Calculated properties

Al7P4As2Sb in Cm by SevenNet-l3i5 (machine-learned potential) -> θ_D from elastic constants 390.5 K
CGe₃ in #31 by PET-OMAD-S (machine-learned potential) -> θ_D from elastic constants 415.0 K
AlBGaSb₃ in #20 by MACE-MPA-0 (machine-learned potential) -> θ_D from elastic constants 250.4 K
Al₃As₃B₂P₂ in #44 by PET-MAD-S 1.6 (machine-learned potential) -> θ_D from elastic constants 522.9 K
HfZrN2 in P4/mmm by DFT (PBE) -> θ_D from elastic constants 562.7 K
MnSe in #194 by DFT-LDA -> θ_D from elastic constants 316.8 K [experimental value: MnSe (cubic, Fm-3m): Debye temperature 360 K]
ordered AlP₀.₅As₀.₅ in #115 by DFT-LDA -> θ_D from elastic constants 449.9 K
NiS in #225 by DFT (PBEsol) -> θ_D from elastic constants 434.2 K, single-crystal elastic constant C11 224.2 GPa, single-crystal elastic constant C12 104.9 GPa, single-crystal elastic constant C13 136.2 GPa, single-crystal elastic constant C33 203.5 GPa, single-crystal elastic constant C44 86.76 GPa [experimental value: NiS (phase not stated): Debye temperature 287 K (calorimetric, from heat capacity near 40 K, apparently counted per formula unit rather than per atom)]
CuFGeP in #123, cell parameters taken from SnCuPF by DFT (PBE) -> θ_D from elastic constants 291.0 K
Mn₂TlV in #225 by DFT (PBEsol) (remark: doubtful) -> θ_D from elastic constants 202.8 K
MgO₃Zn₂ in #156 by DFT (PBEsol) -> θ_D from elastic constants 437.9 K
CdCuO2 in P4/mmm by DFT (PBEsol) -> θ_D from elastic constants 341.4 K
wurtzite AlSb in P63mc by DFT-LDA -> θ_D from elastic constants 291.9 K [experimental value: AlSb (F-43m): Debye temperature 292 K]
Al2MoO6 in P42/mnm by r2SCAN meta-GGA -> θ_D from elastic constants 834.7 K
AlO₃Sc in #161 by DFT-LDA -> θ_D from elastic constants 797.5 K
BiLi in #123 by vdW-DF -> θ_D from elastic constants 135.4 K [experimental value: Debye temperature 133 K (calorimetric, T^3 term of low-temperature heat capacity in 1 kOe)]
Sr2SnPbO6 in P4mm by SevenNet-0 (machine-learned potential) -> θ_D from elastic constants 381.6 K
Ba3Sn2O7 in I4/mmm by MACE-MPA-0 (machine-learned potential) -> θ_D from elastic constants 400.0 K
Bi₂FeO₆Sc in #146 by DFT (PBEsol) (remark: not the ground state) -> θ_D from elastic constants 332.1 K
BiK₂SbTe₄ in #12 by DFT (PBEsol) -> θ_D from elastic constants 173.5 K
CdS₄Sc₂ in #82 by DFT (PBE) -> θ_D from elastic constants 198.8 K
delta-NW, cell parameters taken from WC by DFT (PBEsol) -> θ_D from elastic constants 491.5 K
As₂BIn₃P₂ in #25 by DFT-LDA -> θ_D from elastic constants 281.8 K
ordered GaP₀.₂₅As₀.₅Sb₀.₂₅ in #121 by DFT (PBE) -> θ_D from elastic constants 319.2 K